With DFT (PBEsol), we obtain for ordered Hf$_{0.5}$Ti$_{0.5}$O$_2$ in Cm a unit cell dimension a of 12.72 Å, a b of 3.857 Å, a lattice parameter c of 6.725 Å, a density ρ of 6.116 g/cm^3, a mean distance to the closest neighbouring atom of 1.905 Å and a β (conventional cell) of 107.1 °. As measured, Hf0.5Ti0.5O2 (Pbcn) has a density of 7.21 g/cm³. Calculations on a sheet of NiTe (+3.6% biaxial strain in its plane) with DFT (PBE) yield a mean density of states in a window of roughly ±0.2 eV centred on E$_F$ of 0.937 states/eV per atom and a mean in-plane 2D stress (positive = tensile) of 1.498 N/m. Calculations on beta-Ca$_3$Al$_2$N$_4$ with PET-MAD-S 1.6+D3(BJ) (machine-learned potential) yield a volume per atom of 13.1 Å³/atom. Experimentally, Ca3Al2N4 (C2/c) has a volume of 13.42 Å³/atom (293 K, diffraction). With DFT (PBEsol), we obtain for SnSe$_2$ in P4$_2$/mnm a density ρ of 5.585 g/cm^3, a mean distance to the closest neighbouring atom of 2.673 Å, a unit cell dimension a of 6.403 Å, a lattice parameter c of 4.013 Å and an average of the 3 shortest interatomic distances from the Se site of 2.702 Å. Experiment gives SnSe2 (trigonal, P-3m1) a density of 6.01 g/cm³. Calculations on In$_2$GeSiO$_7$ in Cm with DFT (PBE) yield an electron band mass of 0.29 m₀. With WC, we obtain for Hf2NiCu in Amm2 (+1.6% biaxial strain in the (010) plane) a mean carrier speed at the Fermi energy of 2.172 10⁵ m/s, a strain energy of 5.612 meV atom⁻¹ and a mean biaxial stress (tension positive) of 3.226 GPa. With SevenNet-l3i5 (machine-learned potential), we obtain for TaSiC2 in P3m1 a formation energy of -0.07 eV/atom. Calculations on a 2D form of Y$_2$C$_2$IBr (uniaxial Δa/a$_0$ = +2%, with a the shortest lattice vector) with r2SCAN meta-GGA (remark: doubtful) yield an electron work function of 4.50 eV. Calculations on Ba$_3$Mo$_2$O$_7$ in I4/mmm ((110)-plane biaxial strain: -3%) with DFT (PBEsol) yield a calculated bandgap of 0.00 eV. With DFT (PBE), we obtain for Sr$_3$PbTi$_2$O$_9$ in P-3m1 (remark: doubtful: it includes the strain energy of another functional's geometry) a formation energy of -2.57 eV/atom. With DFT (PBEsol), we obtain for a 2D form of SnO (+2% equibiaxial in-plane strain) (remark: without LO-TO splitting) a highest Γ-point phonon frequency of 505 cm-1. Calculations on ScAlPAs in Pmm2 with revPBE yield a volume per atom of 25.2 Å³/atom.